Simulation summary

[G0W0 from r²SCAN] wurtz-stannite Li2CdSnS4: one-shot GW lifetime of electrons 15 eV above the bottom of the conduction band = 0.75 fs
[r2SCAN meta-GGA] Ag2Au3Zn3 (space group Immm): modulus of elasticity in shear = 22 GPa, modulus of elasticity in tension = 62 GPa
[r²SCAN+rVV10] Na2PtC2 (space group P-3m1): heat of formation = -0.09 eV/atom
[r²SCAN+U] CrTiSbO6 (space group P-421m): modulus of elasticity in shear = 113 GPa, modulus of elasticity in tension = 290 GPa
[linear response in r²SCAN] ZrNb2C2 (space group Immm): EPC constant λ = 0.29
[G0W0 from r²SCAN] zinc blende MgTe: Nv*K* (holes, G_0W_0) = 2.2, G0W0 hole effective mass along the lightest direction = 0.96 m0, hole mass mh at the G_0W_0 level (max. over directions) = 0.96 m0, assured Nv*K* for holes from single-shot GW = 2.2, assured G0W0 hole DOS effective mass = 1.61 m0
[Meep, on r²SCAN with the gap of HSE06] Ba2CuIrO6 (space group I4/m): WGP extinction ratio at 248 nm = 4.7 dB, WGP transmittance at 248 nm = 71 %
[r2SCAN meta-GGA] Zn3BeS4 (space group R3m), temperature: 600, carriers: electrons, doping: 19: ratio of the maximum n-type power factor along the best axis to the worst-axis power factor at the same carrier concentration (AMSET, 600 K) = 1.1, maximum figure of merit zT under electron doping at 600 K using an assumed lattice thermal conductivity = 0.32, electron DP constant = 6.8 eV, high-frequency dielectric constant used as input to AMSET = 5.3
[r2SCAN meta-GGA] Ba3Ga2Ge2 (space group Immm): electrical resistivity at 300 K = 102.3 μΩ-cm
[r2SCAN meta-GGA] LaCoN3 (space group P4mm), ISPIN = 1: heat of formation = -0.07 eV/atom
[Boltzmann equation in r²SCAN+rVV10, with Mo's mass set to 300] MoTeS (space group P-3m1), temperature: 300, mass of: Mo, mass: 300.0: off-diagonal share of the phonon thermal conductivity at 300 K from r2SCAN Boltzmann transport with one atomic species assigned a different mass = 0.11 %, Γ_4ph/Γ_total of heat-carrying phonons at 300 K (r2SCAN, BTE, mass of one element changed) = 2.7 %, mean free path above which phonons carry half of the heat at 300 K (Boltzmann transport equation, r²SCAN, altered mass for one element) = 111.3 nm, r2SCAN phonon thermal conductivity in the a direction at 300 K from Boltzmann transport theory with one element's mass artificially altered = 31.94 W m-1 K-1, κl,b (300 K, BTE, r2SCAN, mass substitution on one element) = 31.94 W m-1 K-1, c-axis lattice thermal conductivity at 300 K from the Boltzmann transport equation in r2SCAN with the atomic mass of one element altered = 0.66 W m-1 K-1
[r2SCAN meta-GGA] YBiV2O8 (space group I-4m2): calculated electronic band gap = 3.06 eV; vs measured: Bi0.5Y0.5VO4 (alloy, I41/amd): band gap = 2.7 eV (diffuse reflectance onset)
[HSE06 hybrid DFT] melilite-type Ho2Be2SiO7 (remark: 4f levels left out): calculated smallest direct gap = 6.92 eV
[HSE06, on the structure from r²SCAN, of the electrons alone, at long wavelengths] huntite-type GdGa3(BO3)4: birefringence magnitude = 0.080, index of refraction (n) = 1.802
[r2SCAN meta-GGA] MoCo3 (space group P-6m2): crystal density = 9.37 g/cm^3, energy relative to competing phases = 257 meV atom⁻¹, cohesive energy = 4.70 eV/atom, electronic DOS g(EF) = 0.95 per eV per atom
[r²SCAN, from the optical spectrum] Er4UC4 (space group C2/m): conduction-electron plasma energy = 1.39 eV